Simulation summary

According to r2SCAN+rVV10, NiPSe3 (C2/m) (remark: not the ground state) has a net moment of 0.40 μB/atom.
At the PBEsol level, a vanadium substitutional on Sc in AlB2-type ScB2 (1 in 8) shows a density of states within about 0.4 eV of the Fermi level of 0.260 states/eV per atom.
At the TM level, YbCu2 (I4_1/amd) shows a density of states within about 0.4 eV of the Fermi level of 0.507 states/eV per atom.
According to optB88-vdW, a Ta substitutional on Hf (14-fold site) in Hf4O (C2/c) (1 in 24) has a density of states within about 0.4 eV of the Fermi level of 0.617 states/eV per atom.
At the r2SCAN level, a Ba2Au2SnAs(11-20) slab (P-6m2) (6.9 Å film) shows a mean distance to the nearest neighbour of 2.845 Å, a distance between the film's outermost nuclei of 5.090 Å and a shortest distance between two atoms of 2.515 Å.
At the r2SCAN level, Ga substituting for Zn (site 3 of 4) in CdZnTe2 (P1) (1 in 8) shows a lattice constant a of 4.496 Å, a lattice constant b of 8.656 Å, a lattice constant c of 13.91 Å, a mean distance from the doped site to its 4 nearest neighbours of 2.779 Å and a change in volume per atom of 1.218 %.
According to HSE06, a Ge substitutional on In (site 1 of 3) in ScIn3GaN5 (Imm2) (1 in 15) (remark: doubtful: it includes the strain energy of another functional's geometry) has a substitution energy of -0.22 eV.
According to MACE-MPA-0 (machine-learned potential), Ca4ZnAl (P4/mmm) has an energy of formation of -0.16 eV/atom.
At the r2SCAN+SOC level, a Pt(110) slab (I4/mmm) (21.3 Å film) shows a work function of 5.62 eV. Experimentally, Pt (Fm-3m) has a work function of 5.4 eV ((110) face).
At the HISS level, the (100) surface of TiRhPtZn (I-4m2) (8.0 Å film) (remark: doubtful: it includes the strain energy of another functional's geometry) shows a surface energy of 2.52 J/m2.
At the HSE06 level, a K3InBr4(100) slab (I4/mmm) (16.3 Å film) shows a calculated smallest direct gap of 3.338 eV.
At the r2SCAN level, a Pd substitutional on Ni (4-fold site) in Ca2CoNi3As4 (C222) (1 in 9) shows a substitution energy of -0.34 eV.
According to PBEsol, CsC (Pnma) has an energy of formation of 0.33 eV/atom.
According to MACE-MPA-0 (machine-learned potential), Pb6STeSe4 (Cm) has an energy of formation of -0.54 eV/atom.
According to SCAN, CsKH2Br4 (I422) (remark: doubtful) has a hole mass (harmonic mean over directions) of 1.142 m_e.
According to DD-RSH-CAM, a Ba substitutional on K in FrKCl2 (R-3m) (1 in 7) (remark: doubtful: the k-mesh, or the interpolation on it, may be too coarse) has a calculated widest gap near the Fermi level of 6.364 eV.